DFT results

With HSE06@PBE, we obtain for a free-standing 2D crystal of ZnGeBr5Cl (remark: doubtful) an electron affinity (EA) of 5.08 eV.
Calculations on wurtzstannite CZTS with PBE+D3 yield a formation energy from the elements of -0.54 eV per atom. Experimentally, Cu2ZnSnS4 (I-4) has a formation enthalpy of -467.6 kJ/mol, or -0.6058 eV/atom.
Calculations on WRu4Ir (Amm2) (uniaxial strain ε = -1.2% along [100]) with revTPSS yield an average DOS within approximately ±0.2 eV of the Fermi level of 0.808 states/eV per atom, an E_strain of 3.613 meV/atom and a tension-positive uniaxial stress of -7.036 GPa.
Calculations on ordered InTe0.5Se0.25S0.25 (P3m1) with PBE+D3(BJ) (remark: doubtful: the gap is so narrow that the bands may be crossed or inverted) yield a calculated VBM–CBM gap of 0.09 eV.
Calculations on Sn2GeC (P3m1) with rSCAN yield an average DOS within approximately ±0.2 eV of the Fermi level of 0.209 states/eV per atom and a Fermi velocity averaged over the Fermi surface of 4.395 10⁵ m/s.
Calculations on ordered CdS0.8Se0.2 (C2/m) with DFT-PBE yield an atomic volume of 21.4 Å³ per atom.
With PBE+D3(BJ), we obtain for ordered Cd0.5Hg0.5Br2 (P-4m2) (remark: without LO-TO splitting) a highest-frequency Γ mode without LO–TO splitting of 189 cm^-1.
Calculations on LaBiAl2O6 (Fm-3m) (on the lattice of LaLuAl2O6) with RPBE (remark: doubtful) yield a harmonic mean of the directional hole effective masses of 1.314 m_e.
Calculations on Ir4PtNi2Al (R-3m) (in the Co4PtNi2Al lattice) with WC yield a calculated VBM–CBM gap of 0.00 eV.
With SevenNet-0 (machine-learned potential), we obtain for Sn3S2Se4 (P-3m1) (P-3m1 ordered phase, 17% dissimilar pairs) (remark: doubtful: it includes the strain energy of another functional's geometry) a formation energy from the elements of -0.35 eV per atom.
Calculations on Mo7RuN8 (P-3m1) (-1.5% biaxial strain in the (0001) plane) with DFT-PBEsol yield an average DOS within approximately ±0.4 eV of the Fermi level of 0.461 states/eV per atom, an E_strain of 10.82 meV/atom and an avg. in-plane stress (+ = tension) of -11.61 GPa.
With DFT-PBEsol, we obtain for KTiPI (R3m) a formation energy from the elements of -0.80 eV per atom.
Calculations on B2NP (R3m) (+2% equibiaxial strain in (0001)) with DFT (LDA) yield a lowest Γ-point phonon frequency excluding acoustic modes (imaginary reported as negative) of 290.5 cm^-1.
With DFT-PBE, we obtain for TiSiO4 (titanium orthosilicate) (Cmmm) (-2% equibiaxial strain in (001)) a maximum distance from O to its first-shell neighbors of 1.969 Å and an εzz (z normal to the (001) plane) of 1.246 %.
Calculations on TiPtSi (Pnma) (+2% equibiaxial strain in (010)) with PET-MAD-S 1.6 (machine-learned potential) yield an atomic volume of 15.1 Å³ per atom.
With DFT-PBE, we obtain for Cu2HgSnO4 (I-42m) a net magnetization of 0.02 μB/atom.
With MACE-MPA-0 (machine-learned potential), we obtain for Co3Ni (P2/m) (uniaxial strain ε = +1% along [001]) an atomic volume of 11.0 Å³ per atom.
With rev-vdW-DF2, we obtain for GaBNAs (P3m1) (in the AlBNAs lattice) an average DOS within approximately ±0.2 eV of the Fermi level of 0.221 states/eV per atom.
Calculations on a free-standing 2D crystal of MnPSe3 (manganese phosphorus triselenide) with DFT-PBE (remark: not the ground state) yield an in-plane ⟨Y2D⟩ of 47.79 N/m and a maximum local spin moment of 4.286 Bohr magnetons.
With r2SCAN+D3(BJ), we obtain for Al2Ge4O11 (P-1) (-0.5% uniaxial strain along [010]) a maximum distance from O to its first-shell neighbors of 1.939 Å and an average lateral strain of 0.156 %.
Calculations on SiGeP2O (P21) (+1.5% biaxial strain in (010), no Poisson relaxation) with LAK yield a harmonic mean of the directional hole effective masses of 0.913 m_e.
With DFT-PBEsol, we obtain for Cs2FI (R-3m) (P = 4.5 GPa) a calculated VBM–CBM gap of 3.33 eV.
With HSE06@PBE, we obtain for In2AlN3 (Imm2) (uniaxial strain ε = -3.6% along [001]) a calculated VBM–CBM gap of 1.66 eV.
Calculations on Te (tellurium) (Pm-3m) (-2.4% equibiaxial strain in (001)) with DFT-PBE yield a ρ of 6.677 g/cc, a mean distance to the closest neighbouring atom of 3.122 Å, a smallest first-neighbour distance of tellurium of 3.122 Å, a maximum distance from Te to its first-shell neighbors of 3.255 Å and an εzz (z normal to the (001) plane) of 1.752 %. Measurements on unstrained Te (hexagonal-rhombohedral, P3121) find a density of 6.24 g/cm³ (293 K).
Calculations on A7 antimony with RPBE yield a calculated VBM–CBM gap of 0.00 eV. As measured, Sb (amorphous) has a band gap of 0.1 eV.
With PBE+D3(BJ), we obtain for ordered WS1.5Se0.5 (P3m1) (-0.5% equibiaxial strain in (0001)) an εzz (z normal to the (0001) plane) of 0.171 %.
Calculations on VSSe (P3m1) (-0.8% equibiaxial strain in (0001)) with PBE+D3(BJ) yield an εzz (z normal to the (0001) plane) of 0.620 %.
Calculations on ordered Hf0.5Zr0.5O2 (P-4m2) (-0.8% equibiaxial strain in (001)) with DFT (LDA) yield a CBM effective mass of 0.85 m_e.
With DFT-r2SCAN, we obtain for Cu2AuIn2 (P3m1) (in the Ni2AuIn2 lattice) an average DOS within approximately ±0.2 eV of the Fermi level of 0.230 states/eV per atom.
Calculations on SnCdO2 (Aem2) with HSE06@PBE yield a calculated VBM–CBM gap of 1.49 eV.
With DFT-PBEsol, we obtain for ferroelectric lithium tantalate (remark: without LO-TO splitting) a highest-frequency Γ mode without LO–TO splitting of 906 cm^-1.
With PW91, we obtain for Pb2CGe (P3m1) (remark: doubtful: it includes the strain energy of another functional's geometry) a formation energy from the elements of 0.98 eV per atom.